Calculated properties

Au2CuBi in P4/mmm
functional: DFT (r2SCAN)
atomic volume: 19.2 A^3/atom

AgFeSnSe4 in #74, biaxial ε_∥ = +1%, (001) plane
functional: DFT-PBEsol
atomic volume: 22.1 A^3/atom

Pb4HgTe5 in I4/mmm, +2% biaxial strain in the (001) plane
functional: r2SCAN+rVV10
remark: doubtful: the average over energy may be far from the value at the Fermi level itself, and can even change the other way
D(E) averaged from about 0.2 eV below to about 0.2 eV above E_F: 0.167 states/eV per atom

C8H4P2 in P21/c
functional: r2SCAN+D3(BJ)
remark: doubtful: it relaxed to a cell whose proportions differ from the given one's by over 8%
m_e*: 1.33 m0

AgCu2S2O10 in #12, at 5 GPa
functional: DFT (r2SCAN)
remark: doubtful: a label or description may not fit the structure that was computed
maximum distance from Ag to its first-shell neighbors: 2.185 Å

Mo3Fe in #223, lattice fixed to that of V3Fe
functional: HISS
spin polarisation near the Fermi level: 8.59 %
G_Hill: 184.7 GPa
Young's modulus (Voigt–Reuss–Hill average): 499.6 GPa
C11: 1078 GPa
C12: 307.3 GPa
C44: 107.4 GPa

Ge4SnS2Se3 in #166
functional: DFT (r2SCAN)
density: 5.351 g/cm³
mean nearest-neighbour distance: 2.775 Å
a-axis lattice constant: 3.958 Å
lattice parameter c: 48.74 Å
⟨d⟩ from the Ge site to its 6 NNs: 2.767 Å

Nb2Co3Zn2 in R-3m, no spin
functional: HISS
calculated band gap: 0.00 eV

MnFe3P4 in #25
functional: PBEsol+DMFT
largest persistent d-electron local moment in the paramagnet: 0.463 μ_B
largest instantaneous d-electron local moment: 1.926 μ_B
QP mass enhancement: 1.391

YScTl2Se4 in #1
functional: SOGGA11
remark: doubtful: it includes the strain energy of another functional's geometry
configurational energy (P2/m ordering taken as zero): -1.782 meV/atom

PbSe in I-43m
functional: DFT (r2SCAN)
density: 4.070 g/cm³
mean nearest-neighbour distance: 2.864 Å
a-axis lattice constant: 9.775 Å
⟨d⟩ from the Pb site to its 4 NNs: 3.025 Å
experiment: PbSe (cubic, Fm-3m): density 8.15 g/cm³

GdNb2Al4 in #139
functional: HISS
D(E) averaged from about 0.2 eV below to about 0.2 eV above E_F: 0.419 states/eV per atom
spin polarisation near the Fermi level: -11.87 %
largest on-site spin moment: 7.112 μ_B

Mn8Ge in #139, +1.6% (001) biaxial strain, out-of-plane dimension fixed
functional: hybrid DFT (HSE06)
calculated band gap: 0.00 eV

Mg2NiO3 in P-3m1
functional: TASK
net magnetic moment μ: 0.33 μB/atom

Mg2CdHg3O6 in C2/m
functional: DFT (r2SCAN)
remark: without LO-TO splitting
highest phonon wavenumber at q = 0 (without LO–TO splitting): 670 cm^-1

epsilon-molybdic anhydride, -1.5% (001) biaxial strain, out-of-plane dimension fixed
functional: rev-vdW-DF2
median energy of optical transitions: 5.145 eV
E_strained − E_unstrained: 5.751 meV/atom
average of the two in-plane principal stresses (tension taken as positive): -4.572 GPa

In2Se (diindium selenide) in #12, lattice fixed to that of In2Te
functional: r2SCAN-L
remark: doubtful
D(E) averaged from about 0.2 eV below to about 0.2 eV above E_F: 0.205 states/eV per atom

Al4Fe2IrRh in P4/mmm
functional: N12
remark: doubtful: it includes the strain energy of another functional's geometry
formation energy from the elements: -0.76 eV/atom

MoW3S8 in Imm2, -1% uniaxial strain along [100]
functional: r2SCAN+D3(BJ)
calculated minimum vertical band gap: 1.704 eV
experiment: Mo0.25W0.75S2 (alloy, P63/mmc): optical gap 1.9 eV (1 layer, reflectance contrast at room temperature)

W2GeSn3 in #8
functional: PET-OMAD-S (machine-learned potential)
G_Hill: 98.63 GPa
Young's modulus (Voigt–Reuss–Hill average): 242.2 GPa
ν_H: 0.228
polycrystalline longitudinal sound velocity: 4.798 km s⁻¹
polycrystalline shear wave velocity: 2.848 km s⁻¹
Debye characteristic temperature from elastic data: 357.4 K

Sc2GeSe4 in C2/m
functional: hybrid DFT (HSE06)
atomic volume: 24.6 A^3/atom

CuWSe4 in #13
functional: PBEsol+SOC
calculated band gap: 0.00 eV

epsilon-dititanium nitride in #136, ε_[001] = -4.5%, uniaxial
functional: DFT (r2SCAN)
avg. transverse strain ε_T: 0.946 %

OsS2Br12 in C2/m, on the lattice of OsSe2Br12
functional: r2SCAN+rVV10
net magnetic moment μ: 0.13 μB/atom